Simulation summary

Calculations on CrIr3 (Pm-3m) (+3% uniaxial strain along [111]) with DFT-r2SCAN yield a volume of 14 Å³ per atom.

Calculations on NiAs-type SnCu ((10-10)-plane biaxial strain: -1.2%) with DFT-PBEsol yield a volume of 18 Å³ per atom. Experiment gives unstrained SnCu (P63/mmc) a volume of 19.33 Å³/atom (diffraction).

With HSE06+D3(BJ), we obtain for 1T-vanadium diselenide a volume of 19 Å³ per atom.

With WC, we obtain for NiCu3 (Pm-3m) (on the lattice of PtCu3) a density of states within about 0.2 eV of the Fermi level of 0.718 states/eV per atom, a mean Fermi velocity of 3.711 10⁵ m/s and a largest spin moment on one atom of 0.000 μB.

Calculations on VMoSi (Ima2) with TM yield a density of states within about 0.2 eV of the Fermi level of 0.905 states/eV per atom.

Calculations on TiS2 (P42/mnm) with HISS (remark: without LO-TO splitting) yield a top optical phonon of 428 cm⁻¹.

Calculations on HgSc2Se2Te2 (C2) ((001)-plane biaxial strain: +1.5%) with DFT-r2SCAN yield a lowest optical phonon at the zone centre (negative if imaginary) of 22.12 cm⁻¹, a mean electronic relative permittivity of 7.016 and a long-wavelength refractive index (mean over directions) of 2.649.

With MACE-MPA-0 (machine-learned potential), we obtain for K3RbCu2Sb2 (Pm) a lowest optical phonon at the zone centre (negative if imaginary) of 44.86 cm⁻¹.

With Stillinger-Weber (force field), we obtain for hawleyite (cadmium sulphide) ((110)-plane biaxial strain: -1%) a volume of 24 Å³ per atom. As measured, unstrained CdS (F-43m) has a volume of 24.81 Å³/atom (diffraction).

Calculations on CsMgSb (P4/nmm) with DFT-PBEsol yield a hole mass (harmonic mean over directions) of 0.487 m_e, a shear modulus (Hill average) of 12.50 GPa, a Young's modulus (Hill average) of 30.89 GPa, an elastic constant C11 of 47.27 GPa and an elastic constant C12 of 6.43 GPa.

Calculations on Hf4Al2CF (P-3m1) with DFT-r2SCAN yield a calculated band gap of 0.0 eV.

Calculations on K2CaSn2S4 (C2/m) ((100)-plane biaxial strain: +2.4%) with DFT-r2SCAN yield a volume of 31 Å³ per atom.

With WC, we obtain for FePtSi2 (P4/mmm) a density of states within about 0.2 eV of the Fermi level of 0.373 states/eV per atom, a mean Fermi velocity of 6.377 10⁵ m/s, a spin polarisation near the Fermi level of 8.77 % and a largest spin moment on one atom of 1.371 μB.

With HSE06+D3(BJ), we obtain for CaMgAsCl (R-3m) a calculated band gap of 2.6 eV.

With DFT-PBEsol, we obtain for Zr5W (C2/m) (at the lattice parameters of Ta5W) (remark: without LO-TO splitting) a top optical phonon of 229 cm⁻¹.

With DFT-r2SCAN, we obtain for Hf4C3N (Pm-3m) a density of 12.93 g/cm³, a mean distance to the nearest neighbour of 2.306 Å, a lattice constant a of 4.612 Å and a mean distance from the Hf site to its 6 nearest neighbours of 2.306 Å.